Relaxed structures from a DFT study of Se on O's site in ZrSiO4 (I41/amd)

They can include metastable forms and reference structures, such as a clean host or a free molecule. Learned potentials proposed many of the starting structures, and made any amorphous part.

A periodic cell (O167SeSi42Zr42, charge -1, atomic moments summing to 0.6 μB), relaxed in r2SCAN:
252
Lattice="-13.2452 0 5.988 -6.6226 -13.2452 0 3.3113 3.3113 14.9701" pbc="T T T"
O -4.529 -8.23 0.297
Si -3.311 -4.96 0.743
O -6.625 -10.165 1.046
Se -6.626 -12.772 1.435
O -9.898 -12.799 1.824
O -3.294 -6.178 1.814
O -3.33 -3.749 1.823
Si -6.623 -4.919 2.245
Zr -3.29 -1.654 2.247
Si -6.626 -10.817 2.553
O -7.873 -8.151 2.66
O -5.374 -8.152 2.66
O -1.243 -1.861 2.704
O -5.393 -1.641 2.673
O -12.024 -11.583 3.321
O -5.405 -4.953 3.312
O -7.847 -4.946 3.307
O -7.882 -11.31 3.511
O -5.37 -11.31 3.511
Si -6.624 -8.365 3.712
Zr -9.934 -4.966 3.736
Zr -3.315 -4.96 3.739
Si -6.613 -1.661 3.744
Zr -9.922 -11.569 3.777
O -9.96 -9.474 4.179
O -9.959 -7.039 4.18
O -3.291 -7.036 4.179
O -9.917 -2.877 4.152
O -3.343 -2.879 4.182
O -3.282 -0.434 4.165
O -13.248 -9.52 4.81
O -13.247 -7.088 4.809
O -6.626 -7.082 4.788
O -6.621 -2.884 4.811
O -6.618 -0.442 4.818
O -0.001 -0.442 4.773
O -6.623 -9.446 4.969
Zr -13.254 -11.608 5.247
Zr -13.245 -5.032 5.222
Zr -6.625 -5.007 5.222
Si -9.927 -1.667 5.235
Si -3.313 -1.651 5.241
Zr -6.627 -11.581 5.324
Si -9.948 -8.26 5.25
O -17.751 -11.524 5.606
O -15.336 -11.596 5.685
O -11.167 -11.587 5.679
O -8.728 -11.622 5.738
O -11.156 -4.968 5.665
O -8.718 -4.971 5.657
O -4.536 -4.971 5.662
O -2.091 -4.952 5.667
O -15.335 -8.289 6.305
O -11.168 -8.279 6.323
O -8.737 -8.26 6.332
O -4.512 -8.257 6.332
O -11.143 -1.738 6.301
O -2.097 -1.652 6.319
O -8.711 -1.646 6.308
O -4.532 -1.638 6.314
Si -16.583 -11.581 6.737
Zr -13.251 -8.32 6.742
Zr -6.626 -8.263 6.744
Si -9.933 -4.97 6.735
Si -3.316 -4.96 6.73
Zr -13.244 -1.866 6.677
Zr -6.628 -1.666 6.734
Si -9.964 -11.593 6.768
O -13.249 -3.871 7.137
O -13.247 -10.392 7.169
O -6.627 -10.379 7.215
O -13.248 -6.26 7.172
O -6.63 -6.178 7.15
O -6.63 -3.746 7.155
O -6.625 0.42 7.17
O -0.003 0.416 7.189
O -16.594 -10.36 7.811
O -9.957 -10.369 7.835
O -9.943 -6.188 7.809
O -3.307 -6.176 7.805
O -9.913 -3.758 7.814
O -3.321 -3.74 7.804
O -9.974 0.442 7.811
O -3.351 0.437 7.841
Si -13.256 -11.608 8.243
Zr -16.567 -8.264 8.234
Zr -9.938 -8.274 8.241
Zr -3.31 -8.273 8.228
Si -13.247 -5.051 8.248
Si -6.628 -4.962 8.225
Zr -9.955 -1.659 8.231
Zr -3.319 -1.646 8.236
Si -0.003 1.636 8.264
O -14.465 -8.297 8.663
O -12.025 -8.301 8.673
O -7.849 -8.274 8.67
O -5.399 -8.272 8.669
O -12.003 -1.863 8.691
O -7.854 -1.655 8.657
O -5.41 -1.66 8.659
O -1.226 -1.656 8.659
O -14.474 -11.59 9.312
O -12.037 -11.594 9.319
O -14.465 -4.998 9.314
O -12.026 -5.003 9.311
O -7.842 -4.973 9.303
O -5.406 -4.966 9.291
O -1.226 1.635 9.328
O 1.224 1.637 9.322
Zr -9.943 -11.58 9.744
Si -13.25 -8.29 9.738
Si -6.624 -8.278 9.734
Zr -9.933 -4.963 9.729
Zr -3.312 -4.954 9.711
Si -13.245 -1.706 9.723
Si -6.634 -1.653 9.725
Si -0.003 -1.655 9.725
Zr -16.577 -11.572 9.763
O -3.31 -7.046 10.14
O -3.316 -2.859 10.148
O -9.966 -0.437 10.15
O -16.536 -9.476 10.171
O -9.929 -9.492 10.17
O -9.933 -7.053 10.159
O -9.905 -2.884 10.171
O -3.315 -0.422 10.158
O -13.247 -9.504 10.815
O -6.627 -9.501 10.803
O -13.247 -7.068 10.808
O -6.625 -7.055 10.802
O -13.245 -2.888 10.85
O -6.631 -2.871 10.798
O -6.63 -0.434 10.799
O 0.004 -0.438 10.802
Si -16.546 -8.256 11.236
Si -9.931 -8.268 11.235
Si -3.311 -8.27 11.205
Zr -13.248 -4.973 11.238
Zr -6.629 -4.962 11.216
Si -9.938 -1.652 11.226
Si -3.315 -1.642 11.224
Zr -6.627 1.656 11.229
Zr 0.003 1.657 11.235
O -8.716 -4.969 11.648
O -4.536 -4.918 11.617
O -2.089 -4.918 11.619
O 2.094 1.643 11.642
O -17.769 -11.63 11.724
O -15.329 -11.591 11.666
O -11.155 -4.966 11.654
O -4.533 1.67 11.658
O -2.093 1.674 11.66
O -15.326 -8.267 12.31
O -11.152 -8.269 12.304
O -8.713 -8.266 12.309
O -4.539 -8.269 12.261
O -11.152 -1.653 12.306
O -8.717 -1.634 12.298
O -4.536 -1.628 12.292
O -2.093 -1.633 12.291
Zr -13.241 -8.279 12.73
Zr -6.623 -8.267 12.727
Si -9.934 -4.964 12.721
Si -3.313 -4.905 12.68
Zr -13.248 -1.665 12.718
Zr -0.002 -1.654 12.716
Zr -6.628 -1.648 12.717
Si -3.312 1.683 12.726
Si -9.911 1.647 12.755
O -13.24 -6.187 13.149
O -6.632 -6.165 13.131
O -6.636 -3.731 13.134
O -0.017 0.437 13.137
O -13.24 -10.366 13.155
O -6.611 -10.369 13.156
O -13.242 -3.748 13.162
O -6.618 0.442 13.151
O -3.314 -6.116 13.733
O -3.314 -3.678 13.749
O -16.536 -10.371 13.814
O -9.936 -10.346 13.799
O -9.933 -6.18 13.797
O -9.929 -3.744 13.79
O -9.897 0.432 13.829
O -3.31 0.465 13.796
Zr -9.927 -8.265 14.229
Zr -3.311 -8.202 14.158
Si -13.241 -4.97 14.224
Si -6.631 -4.949 14.208
Zr -9.935 -1.657 14.222
Zr -3.312 -1.599 14.212
Si -0.005 1.649 14.219
Si -6.614 1.66 14.225
O -12.021 -8.274 14.649
O -5.431 -8.21 14.588
O -12.025 -1.659 14.647
O -7.843 -1.653 14.639
O -5.405 -1.636 14.64
O -1.218 -1.64 14.638
O -14.46 -8.276 14.65
O -7.846 -8.275 14.668
O -14.463 -4.97 15.287
O -12.021 -4.969 15.294
O -7.845 -4.962 15.285
O -5.408 -4.914 15.267
O 1.211 1.576 15.284
O -7.831 1.661 15.298
O -5.393 1.664 15.294
O -1.224 1.677 15.29
Si -13.241 -8.276 15.721
Si -6.598 -8.265 15.72
Zr -9.928 -4.966 15.717
Zr -3.312 -4.836 15.652
Si -6.625 -1.644 15.711
Zr -9.924 1.653 15.727
Zr -3.303 1.687 15.727
O -16.555 -9.495 16.133
O -9.937 -9.483 16.149
O -9.938 -7.051 16.149
O -9.933 -2.881 16.133
O -3.312 -2.792 16.111
O -3.309 -0.384 16.149
O -9.933 -0.445 16.151
O -13.236 -9.496 16.791
O -13.239 -7.053 16.787
O -6.589 -7.043 16.791
O -13.249 -2.875 16.783
O -6.635 -2.859 16.786
O -6.626 -0.425 16.782
Si -9.931 -8.268 17.225
Zr -13.241 -4.964 17.209
Zr -6.611 -4.95 17.214
Si -9.934 -1.669 17.212
Zr -6.615 1.661 17.215
O -11.151 -4.974 17.636
O -8.716 -4.972 17.633
O -8.709 1.642 17.626
O -4.524 1.67 17.643
O -15.327 -8.269 18.249
O -11.153 -8.278 18.296
O -11.157 -1.687 18.279
O -8.715 -1.683 18.283
Zr -13.244 -8.271 18.715
Si -9.931 -4.992 18.705
Si -9.929 1.65 18.701
O -13.237 -6.17 19.119
O -13.234 -3.737 19.124
O -6.633 2.873 19.142
O -9.932 0.379 19.728
O -9.929 2.855 19.763
Si -13.238 -4.956 20.198
O -12.026 -1.658 20.625

A periodic cell (O167SeSi42Zr42, charge +1, atomic moments summing to 0.7 μB), relaxed in r2SCAN:
252
Lattice="-13.2452 0 5.988 -6.6226 -13.2452 0 3.3113 3.3113 14.9701" pbc="T T T"
O -4.535 -8.254 0.325
Si -3.306 -4.977 0.744
O -6.643 -10.159 1.178
Se -6.491 -12.88 1.337
O -9.837 -12.803 1.827
O -3.312 -6.192 1.821
O -3.298 -3.755 1.816
Zr -3.303 -1.668 2.248
Si -6.62 -4.905 2.26
Si -6.619 -11.056 2.482
O -7.843 -8.214 2.698
O -5.404 -8.229 2.701
O -1.215 -1.799 2.658
O -5.393 -1.642 2.675
O -12.023 -11.605 3.315
O -7.843 -4.937 3.321
O -5.399 -4.93 3.323
O -7.868 -11.304 3.436
O -5.376 -11.232 3.463
Zr -9.93 -4.971 3.738
Zr -3.316 -4.965 3.748
Si -6.621 -1.649 3.738
Zr -9.959 -11.576 3.767
Si -6.625 -8.204 3.775
O -9.957 -9.493 4.175
O -9.95 -7.057 4.175
O -3.312 -7.052 4.174
O -9.921 -2.881 4.159
O -3.315 -2.872 4.167
O -3.284 -0.433 4.159
O 0.012 -0.413 4.732
O -13.25 -9.553 4.804
O -13.245 -7.132 4.803
O -6.619 -6.996 4.841
O -6.631 -2.861 4.817
O -6.623 -0.438 4.817
O -6.644 -9.421 4.867
Si -9.943 -8.276 5.248
Zr -13.246 -5.108 5.194
Si -9.941 -1.667 5.235
Si -3.306 -1.65 5.239
Zr -13.262 -11.622 5.252
Zr -6.622 -11.56 5.323
Zr -6.626 -4.938 5.255
O -17.804 -11.544 5.646
O -15.36 -11.624 5.678
O -11.166 -11.596 5.669
O -8.725 -11.61 5.695
O -11.166 -4.986 5.663
O -8.723 -4.97 5.664
O -4.533 -4.951 5.667
O -2.094 -4.962 5.664
O -15.339 -8.302 6.311
O -11.163 -8.301 6.318
O -8.725 -8.266 6.322
O -4.528 -8.277 6.314
O -11.178 -1.731 6.292
O -4.531 -1.65 6.306
O -8.733 -1.636 6.321
O -2.09 -1.643 6.313
Zr -13.254 -2.047 6.648
Si -16.589 -11.582 6.737
Zr -13.248 -8.363 6.738
Si -9.942 -4.984 6.735
Si -3.313 -4.961 6.735
Zr -6.624 -1.661 6.739
Si -9.951 -11.598 6.752
Zr -6.628 -8.251 6.753
O -13.256 -3.96 7.144
O -13.257 -10.417 7.168
O -6.627 -10.374 7.179
O -13.241 -6.324 7.171
O -6.624 -6.174 7.174
O -6.636 -3.74 7.169
O -6.622 0.411 7.171
O -0.001 0.428 7.161
O -16.56 -10.368 7.812
O -9.944 -10.378 7.82
O -9.947 -6.199 7.81
O -3.316 -6.182 7.802
O -9.934 -3.765 7.81
O -3.308 -3.742 7.81
O -10.061 0.439 7.811
O -3.338 0.432 7.823
Si -13.248 -11.624 8.25
Zr -16.555 -8.275 8.244
Zr -9.94 -8.286 8.24
Zr -3.308 -8.28 8.214
Si -6.626 -4.959 8.244
Zr -9.94 -1.684 8.239
Zr -3.312 -1.652 8.238
Si 0 1.642 8.246
Si -13.246 -5.139 8.264
O -14.468 -8.316 8.666
O -12.027 -8.334 8.673
O -7.844 -8.281 8.661
O -5.402 -8.28 8.658
O -12.009 -1.868 8.668
O -7.851 -1.652 8.662
O -5.407 -1.667 8.656
O -1.219 -1.656 8.655
O -14.479 -11.621 9.304
O -12.032 -11.6 9.321
O -14.467 -5.039 9.316
O -12.026 -5.033 9.316
O -7.845 -4.968 9.313
O -5.404 -4.958 9.308
O -1.22 1.639 9.311
O 1.224 1.643 9.304
Si -13.249 -8.311 9.741
Si -6.623 -8.282 9.73
Zr -9.93 -4.979 9.735
Zr -3.31 -4.959 9.715
Si -13.238 -1.706 9.722
Si -6.625 -1.661 9.731
Si 0.001 -1.664 9.726
Zr -3.309 1.656 9.736
Zr -16.539 -11.576 9.761
O -3.31 -7.055 10.123
O -9.971 -0.442 10.143
O -16.52 -9.491 10.168
O -9.922 -9.505 10.164
O -9.934 -7.067 10.157
O -9.903 -2.886 10.164
O -3.31 -2.868 10.155
O -3.311 -0.429 10.155
O -13.256 -9.523 10.819
O -6.623 -9.502 10.803
O -13.243 -7.083 10.806
O -6.627 -7.063 10.804
O -13.265 -2.884 10.841
O -6.629 -2.878 10.805
O -6.621 -0.442 10.803
O 0.009 -0.448 10.803
Si -16.549 -8.27 11.235
Si -9.932 -8.283 11.232
Si -3.312 -8.28 11.175
Zr -13.246 -4.985 11.244
Zr -6.621 -4.968 11.228
Si -9.939 -1.658 11.226
Si -3.312 -1.647 11.225
Zr -6.613 1.641 11.241
Zr 0.01 1.645 11.222
O -4.529 -4.938 11.637
O -2.089 -4.942 11.637
O 2.095 1.617 11.629
O -17.767 -11.621 11.686
O -15.331 -11.606 11.655
O -11.152 -4.969 11.652
O -8.71 -4.988 11.653
O -4.524 1.661 11.656
O -2.079 1.663 11.653
O -15.332 -8.268 12.309
O -11.149 -8.285 12.305
O -8.711 -8.275 12.306
O -4.533 -8.263 12.25
O -11.159 -1.662 12.297
O -8.718 -1.64 12.297
O -4.53 -1.637 12.299
O -2.091 -1.64 12.296
Zr -13.241 -8.29 12.729
Zr -6.635 -8.283 12.716
Si -9.931 -4.975 12.72
Si -3.309 -4.91 12.7
Zr -13.247 -1.671 12.725
Zr -6.626 -1.661 12.722
Zr -0.002 -1.667 12.716
Si -9.918 1.64 12.741
Si -3.299 1.674 12.72
O -6.595 -10.373 13.149
O -13.239 -6.193 13.145
O -6.623 -3.751 13.143
O -0.001 0.427 13.143
O -13.236 -10.378 13.153
O -6.602 -6.193 13.154
O -13.246 -3.754 13.159
O -6.612 0.429 13.151
O -16.539 -10.378 13.797
O -9.92 -10.358 13.796
O -9.931 -6.192 13.797
O -3.311 -6.123 13.773
O -9.925 -3.755 13.787
O -3.307 -3.691 13.776
O -9.91 0.423 13.813
O -3.296 0.459 13.796
Zr -3.315 -8.186 14.069
Zr -9.927 -8.275 14.225
Si -13.242 -4.978 14.224
Si -6.617 -4.966 14.22
Zr -9.931 -1.669 14.22
Zr -3.308 -1.603 14.214
Si -6.612 1.648 14.224
Si 0.01 1.647 14.212
O -14.458 -8.284 14.646
O -12.017 -8.285 14.647
O -5.365 -8.258 14.639
O -12.025 -1.667 14.641
O -7.837 -1.67 14.641
O -5.395 -1.65 14.647
O -1.215 -1.65 14.643
O -7.816 -8.295 14.653
O -14.463 -4.983 15.292
O -12.022 -4.976 15.293
O -7.836 -4.974 15.291
O -5.397 -4.933 15.293
O -7.83 1.647 15.294
O 1.244 1.599 15.273
O -5.39 1.652 15.293
O -1.197 1.675 15.3
Si -13.239 -8.286 15.716
Si -6.589 -8.273 15.718
Zr -9.929 -4.979 15.707
Zr -3.31 -4.826 15.697
Si -6.619 -1.66 15.715
Zr -9.925 1.634 15.712
Zr -3.303 1.678 15.716
O -16.555 -9.512 16.122
O -9.928 -9.494 16.143
O -9.93 -7.067 16.145
O -9.931 -2.902 16.127
O -3.306 -2.803 16.148
O -9.932 -0.462 16.143
O -3.306 -0.39 16.147
O -13.24 -9.504 16.792
O -13.235 -7.067 16.791
O -6.612 -7.055 16.79
O -13.252 -2.886 16.785
O -6.614 -2.877 16.791
O -6.626 -0.441 16.788
Si -9.935 -8.282 17.218
Zr -13.245 -4.974 17.209
Zr -6.621 -4.962 17.22
Si -9.932 -1.688 17.202
Zr -6.62 1.648 17.208
O -11.155 -5.002 17.632
O -8.712 -4.998 17.631
O -8.709 1.616 17.62
O -4.527 1.672 17.639
O -15.337 -8.264 18.239
O -11.154 -8.292 18.292
O -11.152 -1.72 18.275
O -8.714 -1.714 18.278
Zr -13.235 -8.285 18.699
Si -9.934 -5.032 18.694
Si -9.932 1.629 18.686
O -13.256 -6.196 19.139
O -13.243 -3.758 19.132
O -6.653 2.872 19.143
O -9.938 0.339 19.712
O -9.936 2.843 19.738
Si -13.248 -4.973 20.21
O -12.018 -1.687 20.627

A periodic cell (O167SeSi42Zr42, charge +3, atomic moments summing to 0.7 μB), relaxed in r2SCAN:
252
Lattice="-13.2452 0 5.988 -6.6226 -13.2452 0 3.3113 3.3113 14.9701" pbc="T T T"
O -4.54 -8.152 0.378
Si -3.312 -4.922 0.734
O -6.348 -10.17 1.081
O -9.923 -12.795 1.778
Se -7.146 -12.556 1.809
O -3.302 -6.139 1.827
O -3.321 -3.73 1.829
Si -5.267 -10.207 2.248
Si -6.612 -4.923 2.25
Zr -3.344 -1.668 2.253
O -7.799 -8.226 2.591
O -1.238 -1.855 2.723
O -5.414 -1.641 2.675
O -5.351 -8.627 2.799
O -7.813 -11.799 3.247
O -12.036 -11.595 3.317
O -7.833 -4.957 3.315
O -5.391 -4.946 3.316
Zr -9.977 -11.585 3.721
Zr -9.93 -4.96 3.745
Si -6.634 -1.648 3.75
Si -6.721 -8.307 3.778
Zr -3.311 -4.919 3.77
O -9.884 -9.498 4.146
O -9.914 -7.065 4.147
O -3.308 -7.071 4.145
O -3.309 -0.432 4.141
O -9.946 -2.869 4.188
O -3.345 -2.865 4.182
O -13.241 -9.519 4.814
O -6.774 -9.543 4.805
O -13.242 -7.089 4.813
O -6.562 -7.07 4.771
O -6.625 -2.87 4.819
O 0.059 -0.455 4.772
O -6.635 -0.43 4.826
Zr -6.605 -11.636 5.249
Si -9.904 -8.28 5.225
Zr -13.238 -5.018 5.216
Zr -6.622 -4.956 5.234
Si -3.31 -1.634 5.242
Zr -13.245 -11.603 5.253
Si -9.94 -1.648 5.255
O -11.142 -11.582 5.649
O -8.696 -11.598 5.606
O -17.869 -11.751 5.693
O -15.378 -11.537 5.71
O -11.156 -4.987 5.665
O -8.713 -4.98 5.655
O -4.531 -4.966 5.655
O -2.095 -4.962 5.657
O -15.34 -8.297 6.328
O -11.128 -8.299 6.29
O -8.69 -8.255 6.301
O -4.532 -8.346 6.256
O -11.163 -1.633 6.339
O -8.726 -1.645 6.335
O -4.528 -1.629 6.313
O -2.077 -1.64 6.295
Si -16.618 -11.694 6.704
Si -9.904 -11.588 6.709
Zr -13.184 -8.314 6.71
Si -9.93 -4.986 6.731
Si -3.314 -4.964 6.731
Zr -6.616 -1.662 6.742
Zr -6.61 -8.293 6.75
Zr -13.235 -1.884 6.784
O -6.591 -10.391 7.148
O -6.622 -6.197 7.135
O -6.634 -3.753 7.147
O 0.021 0.429 7.147
O -13.235 -10.381 7.164
O -13.25 -6.258 7.163
O -13.241 -3.861 7.153
O -6.629 0.436 7.163
O -16.926 -10.328 7.696
O -9.892 -10.369 7.781
O -9.932 -6.203 7.804
O -3.32 -6.192 7.786
O -9.935 -3.762 7.802
O -3.31 -3.74 7.798
O -3.28 0.444 7.785
O -9.923 0.467 7.886
Si -13.217 -11.597 8.239
Zr -9.903 -8.286 8.228
Zr -3.3 -8.278 8.22
Zr -16.377 -8.113 8.231
Si -6.631 -4.979 8.213
Zr -9.917 -1.703 8.246
Zr -3.303 -1.643 8.227
Si 0.031 1.643 8.236
Si -13.245 -5.064 8.255
O -7.821 -8.294 8.646
O -5.389 -8.284 8.639
O -14.404 -8.296 8.653
O -11.991 -8.309 8.652
O -12.023 -1.785 8.661
O -7.842 -1.651 8.664
O -5.402 -1.644 8.652
O -1.212 -1.65 8.66
O -14.456 -11.556 9.297
O -12.003 -11.599 9.308
O -14.473 -5.013 9.309
O -12.025 -5.011 9.311
O -7.849 -4.977 9.289
O -5.411 -4.969 9.278
O -1.191 1.65 9.301
O 1.244 1.648 9.321
O -18.531 -11.33 9.369
Zr -9.896 -11.585 9.713
Si -13.183 -8.302 9.746
Si -6.604 -8.283 9.721
Zr -9.933 -4.995 9.732
Zr -3.324 -4.946 9.695
Si -13.233 -1.73 9.749
Si -6.615 -1.646 9.732
Si 0.003 -1.649 9.739
Zr -16.433 -11.691 9.883
O -16.448 -9.517 10.1
O -9.922 -9.505 10.147
O -9.929 -7.073 10.149
O -3.314 -7.036 10.136
O -3.315 -2.854 10.145
O -3.301 -0.417 10.139
O -9.924 -2.906 10.159
O -9.946 -0.484 10.185
O -13.224 -9.522 10.808
O -6.608 -9.495 10.801
O -13.229 -7.078 10.802
O -6.619 -7.058 10.783
O -6.619 -2.864 10.799
O -6.63 -0.421 10.8
O 0.015 -0.43 10.815
O -13.221 -2.909 10.853
Si -16.533 -8.313 11.202
Si -9.94 -8.289 11.224
Si -3.316 -8.254 11.197
Zr -13.239 -4.99 11.249
Zr -6.644 -4.956 11.196
Si -3.309 -1.632 11.215
Zr 0.022 1.663 11.242
Si -9.931 -1.712 11.257
Zr -6.558 1.649 11.259
O -8.725 -4.969 11.645
O -4.555 -4.924 11.603
O -2.101 -4.917 11.625
O -17.739 -11.626 11.685
O -15.305 -11.632 11.704
O -11.158 -4.979 11.655
O -4.502 1.672 11.653
O -2.064 1.678 11.652
O 2.106 1.717 11.713
O -15.331 -8.285 12.291
O -11.16 -8.287 12.297
O -8.725 -8.279 12.296
O -4.534 -8.256 12.278
O -11.148 -1.684 12.324
O -8.708 -1.67 12.315
O -4.529 -1.61 12.289
O -2.091 -1.625 12.293
Zr -13.241 -8.285 12.735
Zr -6.659 -8.261 12.699
Si -9.939 -4.969 12.725
Si -3.338 -4.894 12.653
Zr -13.235 -1.681 12.747
Zr -6.62 -1.65 12.726
Zr 0.002 -1.643 12.719
Si -3.281 1.691 12.721
Si -9.913 1.634 12.783
O -6.662 -6.168 13.112
O -6.645 -3.731 13.136
O -13.242 -10.373 13.164
O -6.606 -10.345 13.176
O -13.252 -6.195 13.151
O -13.249 -3.759 13.167
O -6.601 0.439 13.167
O 0.021 0.45 13.163
O -3.346 -6.105 13.735
O -3.352 -3.678 13.74
O -16.535 -10.375 13.819
O -9.922 -10.347 13.802
O -9.943 -6.185 13.8
O -9.937 -3.752 13.802
O -9.917 0.421 13.844
O -3.296 0.473 13.795
Zr -3.369 -8.164 14.125
Zr -9.952 -8.265 14.225
Si -13.254 -4.98 14.23
Si -6.677 -4.958 14.189
Zr -9.926 -1.664 14.247
Zr -3.31 -1.571 14.197
Si -6.621 1.657 14.244
Si 0.015 1.671 14.236
O -7.869 -8.254 14.642
O -5.439 -8.16 14.582
O -1.22 -1.632 14.641
O -14.469 -8.274 14.65
O -12.035 -8.271 14.655
O -12.02 -1.654 14.659
O -5.385 -1.65 14.655
O -7.832 -1.645 14.654
O -5.439 -4.96 15.249
O -14.475 -4.977 15.296
O -12.039 -4.975 15.306
O -7.863 -4.967 15.295
O 1.234 1.647 15.328
O -7.839 1.655 15.325
O -5.401 1.667 15.312
O -1.21 1.664 15.304
Zr -3.409 -4.803 15.566
Si -13.254 -8.27 15.726
Si -6.639 -8.239 15.688
Zr -9.958 -4.967 15.716
Si -6.612 -1.642 15.722
Zr -3.316 1.689 15.723
Zr -9.923 1.663 15.769
O -16.551 -9.482 16.137
O -3.312 -0.407 16.139
O -9.955 -9.486 16.155
O -9.953 -7.05 16.156
O -9.934 -2.876 16.151
O -3.257 -2.844 16.155
O -9.925 -0.424 16.183
O -13.255 -9.485 16.808
O -13.257 -7.055 16.81
O -6.609 -7.049 16.792
O -13.249 -2.87 16.799
O -6.609 -2.871 16.786
O -6.622 -0.431 16.807
Si -9.959 -8.269 17.224
Zr -13.258 -4.956 17.216
Zr -6.651 -4.948 17.204
Si -9.93 -1.66 17.227
Zr -6.625 1.663 17.237
O -8.718 -4.98 17.641
O -11.171 -4.985 17.652
O -8.714 1.734 17.715
O -4.54 1.664 17.651
O -11.167 -8.27 18.316
O -15.362 -8.246 18.29
O -11.146 -1.671 18.305
O -8.71 -1.677 18.3
Zr -13.256 -8.276 18.695
Si -9.942 -4.992 18.705
Si -9.934 1.724 18.795
O -13.241 -3.743 19.145
O -13.33 -6.195 19.191
O -6.604 2.891 19.161
O -9.921 0.44 19.81
O -9.967 2.912 19.946
Si -13.275 -4.947 20.231
O -12.016 -1.649 20.642
